Measurements on CdAl2S4 (I-4) find a volume of 22.82 Å³/atom (diffraction). With r2SCAN, at 300 K with vibrations, we obtain for cadmium thioaluminate in Cmcm, orthorhombic a volume at 300 K with vibrations by r2SCAN of 23.74 Å³ per atom.